Simulation summary

* Rh7Pd [Fm-3m], Au substituting for Pd, 1 in 4: r²SCAN substitution energy 0.5 eV
* LiMnF₄ [P2₁/c]: HISS net moment 0.7 μB/atom
* Fe₂Mo [P6₃/mmc], (10-10) surface, 12.0 Å film: EAM (force field) surface energy 2.2 J/m2
* WMo₁₁ [Immm], neutral W on the Mo site (site 2 of 5), 24-atom cell, Mo-rich: HSE06 (remark: doubtful: it includes the strain energy of another functional's geometry) defect formation energy -0.1 eV
* Zn₁₂Sb₅As₃O₂₄ [P1]: LDA hole mass (harmonic mean over directions) 2.930 m_e
* Sr₂ScRuO₆ [R-3], neutral Li interstitial, 30-atom cell: r²SCAN (remark: not the ground state) largest shift of a host atom 0.453 Å
* AgCuIn₄ [Fmmm]: r²SCAN density of states within about 0.4 eV of the Fermi level 0.337 states/eV per atom
* GeSe₂ [Fdd2], C substitutional on Ge (site 1 of 2), 1 in 12: r²SCAN lattice constant a 12.42 Å, lattice constant b 23.49 Å, lattice constant c 7.402 Å, mean distance from the doped site to its 4 nearest neighbours 1.995 Å, change in volume per atom -1.674 %
* ScCo₄Sb₂ [P4₂/mnm], (100) surface, 10.9 Å film: LDA (remark: doubtful: it includes the strain energy of another functional's geometry) surface energy 1.8 J/m2
* WAlC₂ [P3m1], neutral C on the Al site, 36-atom cell: r²SCAN mean outward shift of the defect site's first shell of neighbours -0.387 Å, largest shift of a host atom 0.433 Å
* AgAlSiTe4 [I-4], neutral Al-on-Si antisite, 35-atom cell: PBEsol calculated widest gap near the Fermi level 0.945 eV, calculated gap between filled and empty levels 0.000 eV
* AlB2-type VB₂ [P6/mmm], (10-11) surface, 11.7 Å film: mBEEF (remark: doubtful: it includes the strain energy of another functional's geometry) surface energy 2.2 J/m2
* Mg3Ir2RhIn3 [P-62m], neutral In vacancy, 27-atom cell: BLYP density of states within about 0.4 eV of the Fermi level 0.433 states/eV per atom
* Ir₅Rh₄ [I4/mmm], (100) surface, 12.1 Å film: optB88-vdW work function 4.8 eV
* Sc₁₂FeAl₃ [P4/mmm], Mn substitutional on Sc (site 2 of 5), 1 in 24: PBEsol lattice constant a 4.343 Å, lattice constant c 17.11 Å, mean distance from the doped site to its 12 nearest neighbours 2.977 Å, change in volume per atom -1.810 %
* Mg₄RhPd₂Ag [R-3m], neutral Ag on the Pd site, 32-atom cell: LDA density of states within about 0.4 eV of the Fermi level 0.400 states/eV per atom
* In2BP3 [I-4m2]: MACE-MPA-0 (machine-learned potential) elastic constant C44 30.84 GPa, Poisson's ratio (Hill average) 0.344, Vickers hardness (empirical estimate) 3.837 GPa, longitudinal speed of sound in a polycrystal 4.923 km/s, transverse speed of sound in a polycrystal 2.401 km/s, elastic Debye temperature 291.4 K
* Mo₂S₃Te [P2/m], atomically thin sheet, 2 layers: HSE06+D3 electron affinity 3.4 eV
* Sc₄Pd₂Al [R-3m], (0001) surface, 7.3 Å film: rev-vdW-DF2 work function 2.9 eV
* Re₂SSe₂Te [P-1], atomically thin sheet, 2 layers: r²SCAN+D3(BJ) mean electron mass 1.83 m_e
* MgMoO₄ [C2/c]: rVV10 lowest optical phonon at the zone centre (negative if imaginary) 97.70 cm⁻¹
* Cs₂AuH₅ [I4mm], Ba substitutional on Cs, 1 in 8: LDA (remark: doubtful) net spin moment of the cell 0.392 μB, largest spin moment on one atom 0.025 μB
* MnCoGa [I4mm], (100) surface, 7.4 Å film: HSE12 calculated band gap 0.0 eV
* Hf₅In₃ [P6₃/mcm], Zr substitutional on Hf (8-fold site), 1 in 20: PET-OMAD-S (machine-learned potential) substitution energy -0.2 eV
* SbP5 [Cm], neutral P vacancy (site 4 of 5), 60-atom cell, Sb-rich: rVV10 defect formation energy 1.3 eV
* BaSrTe₂ [R-3m], neutral Ba self-interstitial, 28-atom cell: HSE06 calculated widest gap near the Fermi level 2.303 eV, calculated gap between filled and empty levels 0.000 eV
* Li₂ScMnS₄ [P2/m]: HSE06 density of states within about 0.4 eV of the Fermi level 0.115 states/eV per atom, spin polarisation near the Fermi level 99.70 %, largest spin moment on one atom 4.075 μB
* Hf₂Nb₂SeS₃Te₄ [P1]: HSE06+D3(BJ) (remark: doubtful: it includes the strain energy of another functional's geometry) energy of mixing from HfNbSe2Te2 and HfNbS2Te2 in the Cm structure 6.117 meV/atom
* MgO [Fm-3m]: r²SCAN volume 9 Å³/atom; vs experiment: volume 9.44 Å³/atom (diffraction)
* Hf₃Rh₂PdAl₃ [P-62m], (10-10) surface, 18.5 Å film: r²SCAN+SOC (remark: doubtful: it includes the strain energy of another functional's geometry) surface energy 2.3 J/m2
* Ca₃InNSb₂ [Immm], Ge substitutional on Sb, 1 in 10: HSE06 density of states within about 0.4 eV of the Fermi level 0.214 states/eV per atom
* Zr₃Pd₄ [R-3], In substitutional on Pd (site 2 of 3), 1 in 16: BEEF-vdW density of states within about 0.4 eV of the Fermi level 0.941 states/eV per atom